Simulation summary

compound; space group; case; theory; calculated electronic band gap [eV]; lab value
GeSe2O6; P2_1/c; constrained to the TiSe2O6 lattice; PBE0+D3(BJ)-ATM; 4.77; unstrained GeSe2O6 (P21/c): band gap 5.27 eV (powder, optical diffuse reflectance)
SnHfO4; Cmmm; ε_biax = -0.8% in the (100) plane; PBE; 2.24; -
chalcopyrite silver aluminum ditelluride; -; -; HSE06@PBE; 1.99; band gap 2.27 eV (chalcopyrite, 300 K)
rock-salt silver monochloride; Fm-3m; -; GW (G₀W₀@LDA); 2.38; band gap 3.3 eV (approximate)